Calculated properties

Crystal; Space group; System; Method; Remark; Magnetization M [Bohr magnetons per atom]; experiment
SrNiMnGe2; I-4m2; -; DFT-LDA; -; 0.4; -
UPb; Pm-3m; -; GGA-PBEsol; -; 1.7; -
ReNi2Pd2Cu3; P4mm; -; WC; -; 0.2; -
BaFe2As4O14; C2/c; -; HSE06 hybrid DFT; not the ground state; 0.5; -
Cs2NaVI6; P-3m1; [1-100]–[0001] shear strain: +4.5%; MS2; -; 0.2; -
MnNi5Cu6; Immm; under 3 GPa; r2SCAN meta-GGA; -; 0.5; -
MoSn2S4Se2; C2/m; -; rev-vdW-DF2; -; 0.1; -
ZrFe2In; P4/mmm; -; LDA (VWN); -; 0.2; -
CrMnPd6; P4/mmm; -; GAM; -; 1.0; -
TiNiPb; F-43m; in the TiPtPb lattice; GGA-PBEsol; -; 0.0; -
L12 FePt3; Pm-3m; +0.8% isotropic strain within the (001) plane; GGA-PBEsol; not the ground state; 1.1; unstrained Fe0.25Pt0.75 (alloy, Fm-3m): saturation moment per atom = 0.94 μB (4.2 K, magnetization)
manganese niobate (MnNb2O6); P4_2/mnm; in the CuNb2O6 lattice; r2SCAN meta-GGA; -; 0.6; -